DFT results

- MgCd2ZnTe4 in Cm, -1% biaxial strain in the (001) plane: PBE0@PBE calculated band-gap energy 2.45 eV
- Cd3SeTe2 in P3m1: HSE06@PBE calculated band-gap energy 1.07 eV
- KLaTi<sub>2</sub>O<sub>6</sub> in Fm-3m, cubic: LDA calculated band-gap energy 1.78 eV
- PtPb3P2 in P1: LAK calculated band-gap energy 0.00 eV
- CoNiF<sub>4</sub> in Cmmm, orthorhombic, +2.4% biaxial strain in the (001) plane: mBJ calculated band-gap energy 5.63 eV
- SnSi3 in P-3m1, -1.5% biaxial strain in the (10-10) plane: PBE0 calculated band-gap energy 0.00 eV
- RuCo7 in Amm2, +2% uniaxial strain along [010]: PBE calculated band-gap energy 0.00 eV
- HfTaTi<sub>2</sub>Si<sub>4</sub> in Pmmm, orthorhombic, at 6 GPa: optB88-vdW calculated band-gap energy 0.00 eV
- NaAgClBr in R3m, rhombohedral: HSE06@PBE calculated band-gap energy 3.55 eV
- chernovite-(Y) (yttrium arsenate): SCAN calculated band-gap energy 4.58 eV
- c-hafnium oxide: PBE0 calculated band-gap energy 6.15 eV [experiment: HfO2 (P21/c): band gap 5.9 eV]
- HfSSe in P2/m, monoclinic, +1% uniaxial strain along [001], other dimensions held: GW (G0W0 from LDA) calculated band-gap energy 0.97 eV
- InGa4P3As2 in R3m, -1% biaxial strain in the (10-10) plane: PBEsol calculated band-gap energy 0.71 eV
- Ga<sub>2</sub>AlAs<sub>3</sub> in P3m1, trigonal: PBE0@PBE calculated band-gap energy 2.20 eV
- Ge<sub>2</sub>V<sub>2</sub>Te<sub>5</sub> in P-3m1, trigonal: HSE06 calculated band-gap energy 0.00 eV
- Ru<sub>2</sub>B<sub>3</sub> in P6<sub>3</sub>/mmc, hexagonal: PBEsol calculated band-gap energy 0.00 eV
- lead tin fluoride (PbSnF<sub>4</sub>) in R-3m, rhombohedral: MS2 calculated band-gap energy 3.29 eV [experiment: PbSnF4 (fluorite, Fm-3m): band gap 3.5 eV (quenched to room temperature)]
- AgAlSeS in I212121, -2% biaxial strain in the (001) plane: HSE06 calculated band-gap energy 2.73 eV
- Hf3S4Se2, sheet: HSE06@PBE calculated band-gap energy 1.64 eV
- Cu2Mn2AsP in P4mm: r2SCAN (remark: not the ground state) calculated band-gap energy 0.00 eV
- GaFe3O6 in R3: PBEsol (remark: doubtful) calculated band-gap energy 0.54 eV
- PbSiGe<sub>2</sub> in P3m1, trigonal: RPBE calculated band-gap energy 0.00 eV
- Pd4SiGe in P-6m2: r2SCAN calculated band-gap energy 0.00 eV
- fluorite-type lanthanum dihydride, started as fluorite: PBE+D4 calculated band-gap energy 0.00 eV [experiment: band gap 0 eV (metallic, no gap)]